- CaMn2Sb2 (P-3m1), under -2.4% of biaxial strain in the (0001) plane (on the ordered crystal's own axes): DFT (PBEsol) unit-cell parameter a 4.251 angstrom, lattice constant c 7.532 angstrom [measured: unstrained CaMn2Sb2 (P-3m1): a = 4.536, c = 7.493 Å (single crystal, single-crystal XRD)]